Calculated properties

formula; symmetry; case; experiment; method; mean atomic volume [Å³ per atom]
Cu1 Mg1 Sc1 Zn1; F4̄3m; -; -; WC; 16
Br4 Nb1 O1 Tl1; C2; at p = 3 GPa; -; rev-vdW-DF2; 25
Fe4 Nb1 Ru1; F4̄3m; -; -; MACE-MPA-0 (machine-learned potential); 13
NbHfS4; P-6m2; -; -; DFT (LDA); 19
C2 Hf4 P1 Zn1; P6̄m2; -; -; DFT-PBEsol; 15
Ag1 Pt1 Y1; Cmcm; -; -; DFT-r2SCAN; 20
Al1 Bi1 La1 O6 Ru1; R3; at p = 12 GPa; -; WC; 11
Ag3 F7 Ti1; R3m; -1% uniaxial strain parallel to [112̄0]; -; DFT-r2SCAN; 13
Sr2SCl2; P-3m1; -; -; HSE06+D3(BJ); 27
Al3NP2; P63mc; -; -; DFT-r2SCAN; 17
Mg1 Pb2 S1 Se2; P3̄m1; -; -; LAK; 27
TiMoCu; P4/nmm; -; -; EAM (force field); 15
ordered Cd₀.₇₅Zn₀.₂₅Se; R3m; at p = 4 GPa; -; DFT-PBEsol; 25
BeSO4; I-4; at 3 GPa; BeSO4 (I-4) at ambient pressure: volume = 11.59 Å³/atom (diffraction); DFT-PBEsol; 11
Al1 Cd1 Sb1 Se1; R3m; -3.6% biaxial strain parallel to (0001); -; DFT (LDA); 26
Cu1 Hf1 Ir1; Cmcm; -1.6% biaxial strain parallel to (010); -; DFT-r2SCAN; 16